Task: estimate the PBEsol result for Au7Al (space group Fm-3m).
Answer: volume 16.8 Å³ per atom

Q: What does PBEsol+U give for EuPt4Ag (space group F-43m) (remark: not the ground state)?
A: The volume is 17.8 Å³ per atom.

Q: What does r²SCAN give for In4BNP4 (space group R3m) (-2.4% uniaxial strain along [0001])?
A: The volume is 20.5 Å³ per atom.

Q: What does PET-OMat-S+D3(BJ) (machine-learned potential) give for HfS2Br2 (space group C2/m) (+4.5% biaxial strain in the (001) plane)?
A: The volume is 27.1 Å³ per atom.

Task: estimate the PET-MAD-S 1.6+D3(BJ) (machine-learned potential) result for AgCuGa2Te3Se (space group Cm).
Answer: volume 27.0 Å³ per atom

Task: estimate the r2SCAN+rVV10 result for MoO3 (space group Cmcm) (-2% uniaxial strain along [100]).
Answer: volume 12.1 Å³ per atom
In experiments on unstrained MoO3 (Pnma), the volume is 12.69 Å³/atom (diffraction).

Q: What does BEEF-vdW give for Mn2CoMg (space group F-43m) (remark: doubtful)?
A: The volume is 13.5 Å³ per atom.

Task: estimate the PBEsol result for Ni2In3 (space group P-3m1).
Answer: volume 17.3 Å³ per atom
When it is measured, the volume is 17.65 Å³/atom (diffraction).

Task: estimate the r²SCAN result for ordered Mg0.5Zn0.5Ga2O4 (space group Amm2).
Answer: volume 9.5 Å³ per atom

Q: What does r²SCAN give for ordered Mo0.5W0.5O3 (space group P4mm) (-0.8% uniaxial strain along [110])?
A: The volume is 14.0 Å³ per atom.

Task: estimate the r2SCAN+D3(BJ) result for C6N6Se3 (space group P2_1) (at 2 GPa).
Answer: volume 14.2 Å³ per atom
Measurements on C6N6Se3 (Pbca) at ambient pressure find a volume of 20.38 Å³/atom (diffraction).

Task: estimate the SevenNet-l3i5 (machine-learned potential) result for CuMgAlSe3 (space group Cm).
Answer: volume 23.8 Å³ per atom